We ran HSE06 hybrid DFT on Pd2Se3(0001) in R-3c (t_film = 8.2 Å) and found that its calculated E_gap is 0.0 eV.

We ran DFT-LDA on Mn3Zn2Ga2(100) in C2/m (t_film = 13.4 Å) and found that its calculated E_gap is 0.0 eV.

We ran GGA-PBEsol on Rb2MgIBr3 in C2/m and found that its calculated E_gap is 3.3 eV.

We ran HSEsol on NiCuAl in Cmcm and found that its calculated E_gap is 0.0 eV.

We ran DFT-LDA on ordered Hg0.25Zn0.75S in Amm2 and found that its calculated E_gap is 0.9 eV.

We ran HSE06 hybrid DFT on CdS in Cm and found that its calculated E_gap is 2.2 eV. Experimentally, CdS (phase not stated) has a band gap of 2.42 eV (direct, bulk).

We ran HSEsol on RbMgSbBr6(11-20) in P312 (t_film = 7.1 Å) and found that its calculated E_gap is 4.2 eV.

We ran r2SCAN meta-GGA on Au5Cu in P4/mmm and found that its calculated E_gap is 0.0 eV.

When Al2NP(110) in Pmc21 (t_film = 9.0 Å) is calculated with HSE06 hybrid DFT, the calculated E_gap is 2.7 eV.

When the (010) surface of Ag2CdSiSeTe3 in Cm (4.4 Å film) is calculated with GW (G0W0 from r2SCAN), the calculated E_gap is 3.8 eV.

When the (110) surface of YRhGe in Pnma (9.1 Å film) is calculated with r2SCAN+SOC, the calculated E_gap is 0.0 eV.

When YHfNi in P4/nmm is calculated with HSE06 hybrid DFT, the calculated E_gap is 0.0 eV.

When perovskite lanthanum scandium oxide is calculated with GGA-PBEsol, the calculated E_gap is 3.9 eV. In experiments on LaScO3 (Pnma), the band gap is 6.0 eV (onset of optical conductivity).

When Pb3Se2Te(11-20) in P-3m1 (t_film = 6.6 Å) is calculated with r2SCAN+rVV10 (remark: doubtful: the gap is so narrow that the bands may be crossed or inverted), the calculated E_gap is 0.0 eV.

We ran HSE06 hybrid DFT on scandium orthoniobate (ScNbO4) in Pnc2 and found that its calculated E_gap is 4.9 eV. Experimentally, ScNbO4 (monoclinic wolframite-type, P2/c) has a band gap of 4.8 eV (powder, UV-vis diffuse reflectance).

We ran HSE12s on BaAgHgGa3 in P63/mmc and found that its calculated E_gap is 0.0 eV.

When Cd2ZnSSe2(11-20) in P3m1 (t_film = 8.3 Å) is calculated with GGA-PBEsol, the calculated E_gap is 1.6 eV.

When the (010) surface of Cd2ZnS2Te in Cm (4.1 Å film) is calculated with GGA-PBEsol, the calculated E_gap is 2.2 eV.

We ran HISS on hexagonal C40 titanium disilicide(11-20) (t_film = 8.6 Å) and found that its calculated E_gap is 0.0 eV. Experiment gives bulk TiSi2 (face-centred orthorhombic, Fddd) a band gap of 0 eV (a metal, no gap).

When Y2ZrAs3(110) in I4/mmm (t_film = 11.2 Å) is calculated with HSE06 hybrid DFT, the calculated E_gap is 0.0 eV.

When Ca6SeTe5(010) in C2/m (t_film = 13.2 Å) is calculated with GGA-PBEsol, the calculated E_gap is 1.3 eV.

When SrV3O8(110) in C2/m (t_film = 4.7 Å) is calculated with HISS, the calculated E_gap is 4.1 eV.

We ran GGA-PBEsol on a thin (010)-oriented layer of TiRh2 (thickness: approx. 8 Å) and found that its calculated E_gap is 0.0 eV.

When TiSn2(010) in Fddd (t_film = 4.8 Å) is calculated with HSEsol, the calculated E_gap is 0.0 eV.

We ran rMS-RPBEl on ordered Zn0.5Hg0.5Pb4Se4Te in Amm2 and found that its calculated E_gap is 0.0 eV.

When SrMg4(110) in I4/m (t_film = 20.3 Å) is calculated with rev-vdW-DF2, the calculated E_gap is 0.0 eV.

We ran HSE06 hybrid DFT on a thin (010)-oriented layer of BaIr2Sn2 (roughly 12 angstroms thick, using the ordered phase's crystallographic axes, outermost tin atoms replaced by silicon) and found that its calculated E_gap is 0.0 eV.

We ran r2SCAN meta-GGA on Mn4CuS8(001) in F-43m (t_film = 13.8 Å) (remark: not the ground state) and found that its calculated E_gap is 0.0 eV.

When LaY4Ag(101) in P4/mmm (t_film = 10.4 Å) is calculated with HSE06 hybrid DFT, the calculated E_gap is 0.0 eV.

We ran HSE06 hybrid DFT on Pb2CdTe3(11-20) in P-3m1 (t_film = 11.1 Å) and found that its calculated E_gap is 1.3 eV.

We ran HISS on the (110) surface of Ta5Mo in P4/mmm (9.2 Å film) and found that its calculated E_gap is 0.0 eV.

When KTlCl2(110) in Fm-3m (t_film = 5.3 Å) is calculated with HSE06 hybrid DFT, the calculated E_gap is 5.0 eV.